DFT results

TiMo in Cmmm by r2SCAN => states at the Fermi level per eV per atom of its element (Ti 3d) 1.10, states at the Fermi level per eV per atom of its element (Mo 4d) 0.85
V2MnO6 in C2/c by r2SCAN+U => hole mass (at 2° from [10−1]) 4.7 m_e, hole mass (along b) 9.8 m_e, hole mass (at 26° from the normal to the ab plane) 10 m_e
UNp2O6 in Immm, 237Np Mössbauer spectrum by r2SCAN => isomer shift against NpAl2 (Np) -2 mm/s
GdGa2 in P6/mmm by r2SCAN => volume 21.3 Å³ per atom [observed: volume 21.30 Å³/atom (diffraction)]
CuC2N3 in Cmcm by r2SCAN+rVV10 => volume 12.7 Å³ per atom
SrSF in Cmce by r2SCAN => hole mass (along c) 0.53 m_e, hole mass (along b) 0.53 m_e
Suzuki-type MgLi6Br8 by r2SCAN shifted to the HSE06 gap => refractive index at long wavelengths 1.81, electronic permittivity 3.29, refractive index at 589 nm 1.84, Abbe number 38, onset of direct absorption at 1 per μm 5.97 eV, calculated onset above band gap 0.02 eV
CoMnGe4 in I4/m by r2SCAN => formation energy 0.04 eV per atom